monoclinic strontium platinum oxide (Sr3Pt2O6) (C2/c), (001) surface plane, O-terminated, with SrPt beneath, from the bulk band edges | r²SCAN | ionization potential (IP): 4.04 eV
BiSbMgO6 (P42/mnm), random alloy | r²SCAN | average volume per atom: 11.9 Å3/atom
Ba2NiOsO6 (Fm-3m) | r2SCAN+U | magnetic moment per atom: 0.40 μB per atom [measured: Ba2NiOsO6 (P-3m1): saturation moment per atom = 0.071 μB (powder, 5 K, SQUID isothermal magnetization)]
rhombohedral CdAl4As4Se (R3m), F_Se defect | HSE | trap level E_t − E_v (+/-): 1.21 eV | trap depth E_c − E_t (+/-): 1.03 eV
Mo(Se1−xSx)2 (x = 0.375) (P63/mmc), randomly substituted solid solution | r2SCAN+rVV10 | average volume per atom: 19.8 Å3/atom
monoclinic Ge2SiS4 (P21/c), self-trapped hole (STH) | r2SCAN+rVV10 | E_ST: 0.15 eV | energy level above the valence band maximum: 0.80 eV | lattice distortion energy: 0.65 eV | migration barrier: 0.13 eV
PrAgPb (P63mc), (10-12) surface, ending in Ag over Pb and 2 Pr and, on the other side, ending in Pb over Ag and 2 Pr | r²SCAN | average surface energy of the two slab faces: 0.93 J m⁻² | azimuthally averaged mean surface stress (tensile > 0): 0.7 N/m
orthorhombic zinc tantalum nitride (Zn2TaN3) (Cmc21), V_N defect, 8b (0.16, 0.17, 0.38), μ_i set by the competing phases the host would decompose into | r2SCAN with HSE06 band edges | formation energy E_f of the defect with charge +3 for a Fermi level at the top of the valence band: -0.60 eV | formation energy E_f of the defect with charge +2 for a Fermi level at the top of the valence band: -0.42 eV | formation energy E_f of the defect with charge +1 for a Fermi level at the top of the valence band: 0.32 eV | formation energy E_f of the defect with charge 0 for a Fermi level at the top of the valence band: 2.81 eV | formation energy E_f of the defect with charge -1 for a Fermi level at the top of the valence band: 5.76 eV | formation energy E_f of the defect with charge -2 for a Fermi level at the top of the valence band: 9.05 eV
monoclinic C10H8Cl2N2OPb (C2), (101) surface plane, H-terminated, with H and HCl beneath | r2SCAN+rVV10 | surface energy per unit area: 0.17 J m⁻²
FeAs2 (Pnnm), O on As's site | r2SCAN with HSE06 band edges | trap level E_t − E_v (+/0): 0.92 eV | trap depth E_c − E_t (+/0): 0.39 eV
orthorhombic Cu2MgSiS4 (Pmn21), Si_Mg defect, Δμ at the growth limit of lowest defect ΔH_f | r2SCAN with HSE06 band edges (remark: further charges may be stable) | formation energy E_f of the defect with charge +2 for a Fermi level at the top of the valence band: 0.55 eV | formation energy E_f of the defect with charge +1 for a Fermi level at the top of the valence band: 1.49 eV | formation energy E_f of the defect with charge 0 for a Fermi level at the top of the valence band: 2.56 eV | formation energy E_f of the defect with charge -1 for a Fermi level at the top of the valence band: 5.11 eV | formation energy E_f of the defect with charge -2 for a Fermi level at the top of the valence band: 7.65 eV
tetragonal intermetallic Nb6MoMn (I4/mmm), (001) surface plane, terminated by 2 Nb, with MoMn beneath | r²SCAN | E_vac − E_F: 3.90 eV
monoclinic Ba2Ni2ClF7 (P21/m), (100) surface plane, terminated by 2 F, with 2 F and Ba beneath | r2SCAN+U | calculated energy gap at the surface: 4.72 eV
tetragonal LaMnSbO (P4/nmm) | r²SCAN | formation energy from the elements: -2.02 eV atom⁻¹
Sr6ZrO8 (Fm-3m), F on O's site, site 24e at 0.21 0 0 | r2SCAN with HSE06 band edges (remark: further charges may be stable) | luminescence band width at 300 K for capture of a hole by the defect with charge 0: 0.63 eV
BeAs2 (C2/c), Be vacancy, site 8f at 0.08 0.19 0.08 | r2SCAN with HSE06 band edges (remark: further charges may be stable) | trap level E_t − E_v (0/-): 0.08 eV | trap depth E_c − E_t (0/-): 0.93 eV | trap level E_t − E_v (-/2-): 0.44 eV | trap depth E_c − E_t (-/2-): 0.57 eV
monoclinic VOF3 (P21/c), O_F defect, Wyckoff position 4e at (0.15, 0.64, 0.05) | HSE | trap level E_t − E_v (2+/+): 2.14 eV | trap depth E_c − E_t (2+/+): 3.26 eV | trap level E_t − E_v (+/0): 2.22 eV | trap depth E_c − E_t (+/0): 3.18 eV | trap level E_t − E_v (0/-): 3.19 eV | trap depth E_c − E_t (0/-): 2.21 eV
tetragonal intermetallic Ca5Ag2Ga (I4/mcm), (110) surface plane, Ca4Ag2-terminated, with Ag beneath | r²SCAN | E_vac − E_F: 3.05 eV
trigonal Cr2S3, (2-1-14) surface plane, terminated by 3 S, with 4 Cr beneath | r²SCAN | Cr magnetic moment (topmost sites, within atomic spheres): 2.62 μ_B
rhombohedral Ge4As2Te7 (R-3m) | r2SCAN+rVV10 | DOS at E_F with SOC: 0.006 per eV per atom
Ca3Ir4Si4 (I-43m), (100) surface, ending in half a plane of Ca over 2 Ir | r²SCAN | average surface energy of the two slab faces: 1.56 J m⁻² | azimuthally averaged mean surface stress (tensile > 0): 0.6 N/m
BPS4 (I222), Be on B's site, in the growth that favours it most | r2SCAN+rVV10 with HSE06 band edges (remark: further charges may be stable) | formation energy E_f of the defect with charge +1 for a Fermi level at the top of the valence band: 1.71 eV | formation energy E_f of the defect with charge 0 for a Fermi level at the top of the valence band: 0.91 eV | formation energy E_f of the defect with charge -1 for a Fermi level at the top of the valence band: 1.86 eV
Cu2ZnSn0.625Ge0.375S4 (Pmn21), randomly substituted solid solution | r²SCAN | ⟨d_NN(Sn–S)⟩: 2.43 angstrom | ⟨d_NN(Ge–S)⟩: 2.27 angstrom
triclinic CuSeO3 (P-1), (01-1) surface plane, terminated by Se (out of SeO), with O, half a plane of Cu, O (out of SeO) and O beneath | r²SCAN | Cu magnetic moment (topmost sites, within atomic spheres): 0.62 μ_B
CsCl-type HfRu, (111) surface plane, terminated by half a plane of Ru, with Hf beneath | r²SCAN | average surface stress (f_xx + f_yy)/2 (positive in tension): 2.6 N/m
triclinic SrZr(PO4)2 (P-1), O_i defect | r2SCAN with HSE06 band edges | trap level E_t − E_v (2+/+): 0.30 eV | trap depth E_c − E_t (2+/+): 5.80 eV | trap level E_t − E_v (+/0): 1.64 eV | trap depth E_c − E_t (+/0): 4.45 eV | trap level E_t − E_v (0/2-): 3.26 eV | trap depth E_c − E_t (0/2-): 2.84 eV
orthorhombic strontium magnesium fluoride (SrMgF4) (Cmc21), S_F defect, at (0, 0.08, 0.57) on Wyckoff site 4a, growth optimized to form this defect | r2SCAN with HSE06 band edges (remark: further charges may be stable) | formation energy E_f of the defect with charge +3 for a Fermi level at the top of the valence band: -6.21 eV | formation energy E_f of the defect with charge +2 for a Fermi level at the top of the valence band: -3.65 eV | formation energy E_f of the defect with charge +1 for a Fermi level at the top of the valence band: -1.11 eV | formation energy E_f of the defect with charge 0 for a Fermi level at the top of the valence band: 2.51 eV | formation energy E_f of the defect with charge -1 for a Fermi level at the top of the valence band: 7.00 eV
Sn2S3 (P21/m), (100) surface, ending in S over SnS, from the bulk band edges | r2SCAN+rVV10 | E_vac − E_CBM: 4.73 eV [measured: Sn2S3 (Pnma): electron affinity = 3.56 eV (single crystal, 300 K, XPS and IPES)]
4H-SnS2 (P63mc), Sn vacancy, in the growth that favours it most | r2SCAN+rVV10 with HSE06 band edges | formation energy E_f of the defect with charge -2 for a Fermi level at the top of the valence band: 6.54 eV | formation energy E_f of the defect with charge -3 for a Fermi level at the top of the valence band: 9.43 eV | formation energy E_f of the defect with charge -4 for a Fermi level at the top of the valence band: 11.82 eV
orthorhombic cadmium zinc selenide (Cd2ZnSe3) (Imm2), self-trapped hole (STH) | r2SCAN+rVV10 (remark: no self-trapped carrier was found) | E_ST: 0.00 eV
orthorhombic CdGeAsP (I212121), (110) surface plane, P-terminated, with CdGe beneath, from the bulk band edges | r²SCAN | E_vac − E_CBM: 4.50 eV
monoclinic CaFe3O(PO4)3 (P21/m), (001) surface plane, O-terminated, with 3 O beneath, from the bulk band edges | r2SCAN+U | E_vac − E_CBM: 6.17 eV